PBEsol gives monoclinic KO3Cl [P21/m] (+1.5% shear strain between [100] and [010]) (remark: without LO-TO splitting) a maximum zone-center phonon frequency (no LO-TO splitting) of 936 cm^-1. Measurements on unstrained KO3Cl (P21/m) find a highest zone-centre phonon of 982 cm⁻¹ (Raman).
PBEsol predicts that Co3 Fe4 Pd1 [Im-3m, #229] has a unit-cell parameter a of 5.722 Å, a mass per unit volume of 8.981 g/cm³ and a mean nearest-neighbor separation of 2.478 Å.
SevenNet-l3i5+D3(BJ) (machine-learned potential) gives Ba1 O6 Sr1 Ti2 [P4/mmm, #123] (P4/mmm-type order, 67% pairs of dissimilar atoms) a volume of 12.4 Å³ per atom.
r2SCAN gives As1 Ga6 N3 P2 [P3m1, #156] (-1.2% isotropic strain within the (0001) plane) an out-of-plane strain normal to (0001) of 0.553 %.
PET-OMAD-S (machine-learned potential) gives C1 Ge2 Si1 [P3m1, #156] (remark: doubtful: it includes the strain energy of another functional's geometry) an E_form of 0.56 eV per atom.
SCAN predicts that Hf1 Ni1 Si1 [F-43m, #216] has a volume of 15.6 Å³ per atom.
PBEsol predicts that PbMg2SSe2 [P-3m1] has a volume of 21.9 Å³ per atom.
PBEsol predicts that In8 S4 Se1 Te3 [Cmm2, #35] (+1.5% uniaxial deformation along [001], cell otherwise fixed) has a mean nearest-neighbor separation of 2.771 Å, a shortest In–neighbor distance in the first coordination shell of 2.499 Å and a distance from indium to the furthest atom in its first coordination sphere of 4.272 Å.
PET-OMat-S (machine-learned potential) gives Se4 V1 Zr1 [P4/mmm, #123] (remark: without LO-TO splitting) a maximum zone-center phonon frequency (no LO-TO splitting) of 185 cm^-1.
PBE+D3(BJ) gives In1 Te3 V1 [P3m1, #156] (+1% isotropic strain within the (0001) plane) a net spin moment of 0.40 μB/atom.
LDA predicts that cubic perovskite AgTaO3 (with the lattice vectors of KTaO3) has a hole effective mass (harmonic mean over directions) of 1.647 m0.
PBE gives Ni1 Si1 [P6_3/mmc, #194] a volume of 15.5 Å³ per atom. Experiment gives Ni1 Si1 (Pnma) a volume of 12.15 Å³/atom (diffraction).